Computed values

| compound | space group | system | method | volume [Å³ per atom] | expt. |
|---|---|---|---|---|---|
| tungsten diarsenide | C2/m | ε_biax = +0.5% in the (001) plane | r2SCAN | 17 | - |
| B2 potassium hydride | - | ε_biax = +2.4% in the (001) plane | PET-OMat-S+D3(BJ) (machine-learned potential) | 19 | unstrained KH (Fm-3m): volume = 23.15 Å³/atom (diffraction) |